First-principles data

PBE+U gives NdFeO3 in Pnma (remark: 4f levels left out) a computed direct band gap of 2.10 eV. As measured, it has an optical gap of 2.06 eV (orthorhombic). r²SCAN0 predicts that dipotassium disilicate in Cc has a computed direct band gap of 7.29 eV. r²SCAN+D3 gives Ba2 In1 Sm1 Te5 in Cmc21 (remark: 4f levels left out) a computed direct band gap of 1.04 eV. PBE0 gives Ag1 I3 O9 Pd1 in P-1 a computed direct band gap of 4.27 eV. HSE06 gives PtAs2 in Pa-3 (on the r2SCAN structure) a computed direct band gap of 1.43 eV. HSE06 predicts that 1T-TiSe2 in P-3m1 has a computed direct band gap of 0.57 eV. Experiment gives TiSe2 (P-3c1) a band gap of 0.15 eV (film, 1 layer, 10 K, ARPES). DD-RSH-CAM with spin-orbit coupling gives Cs2 Sb1 in Pnma (at the r2SCAN+rVV10 geometry) a computed direct band gap of 1.19 eV. revTPSS gives ScF3 in Pm-3m a computed direct band gap of 7.00 eV. HSE06 predicts that dithallium dicadmium sulfate in P213 has a computed direct band gap of 6.07 eV. G₀W₀@r²SCAN, plus r²SCAN's shift by spin-orbit coupling gives caesium iodate in R3m (single point on the r2SCAN geometry) a computed direct band gap of 5.32 eV. Measurements on CsIO3 (R3m) find a band gap of 4.2 eV (powder). LDA gives Cd1 I6 Tl4 in P4/mnc a computed direct band gap of 1.60 eV. As measured, it has a band gap of 2.8 eV (direct). HSEsol gives ZnSc2S4 in Fd-3m a computed direct band gap of 1.43 eV. Measurements on it find a band gap of 2.07 eV (powder, diffuse reflectance). r²SCANh predicts that Ba1 O8 Se1 V2 in Pnma (single point on the r2SCAN geometry) has a computed direct band gap of 3.01 eV. In experiments on Ba1 O8 Se1 V2 (Pnma), the band gap is 2.13 eV (powder, UV-vis diffuse reflectance). an optimally tuned hybrid with spin-orbit coupling predicts that wulfenite (lead molybdenum oxide) (single point on the r2SCAN geometry) has a computed direct band gap of 4.10 eV. r²SCAN0 predicts that platinum(IV) selenide in P-3m1 (single point on the r2SCAN geometry) (remark: it relaxed far from the starting structure) has a computed direct band gap of 1.98 eV. optB86b-vdW gives orthorhombic lanthanum indium oxide in Pnma a computed direct band gap of 2.87 eV. RPBE predicts that strontium gallate in P21/c has a computed direct band gap of 3.07 eV. HSE06 gives β-Bi2Mo2O9 a computed direct band gap of 4.05 eV. Experiment gives it an optical gap of 2.7 eV (direct transition assumed, diffuse reflectance Tauc plot). CAM-B3LYP gives Ta3N5 in Cmcm (on the r2SCAN structure) a computed direct band gap of 5.21 eV. PBEsol-1/2 gives double perovskite Cs2TlAgBr6 (at the r2SCAN+rVV10 geometry) a computed direct band gap of 0.11 eV. In the lab, Cs2TlAgBr6 (Fm-3m) shows a band gap of 0.95 eV. HSE06 gives orpiment (arsenious sulfide) (at the r2SCAN+rVV10 geometry) (remark: it relaxed far from the starting structure) a computed direct band gap of 2.94 eV. Experimentally, As2S3 (phase not stated) has a smallest direct gap of 2.9 eV (single crystal, 10 K, strong direct-transition edge, optical absorption). r²SCAN+D3 predicts that defect chalcopyrite mercury gallium sulfide in I-4 has a computed direct band gap of 2.11 eV. In experiments on it, the smallest direct gap is 2.84 eV. HSE06+D3 predicts that CaSnO3 in Pnma has a computed direct band gap of 4.59 eV. G₀W₀@r²SCAN gives Ca1 O6 Sr2 W1 in P21/c (single point on the r2SCAN geometry) a computed direct band gap of 5.35 eV. When it is measured, the band gap is 3.51 eV (double perovskite, powder, optical gap quoted from earlier work).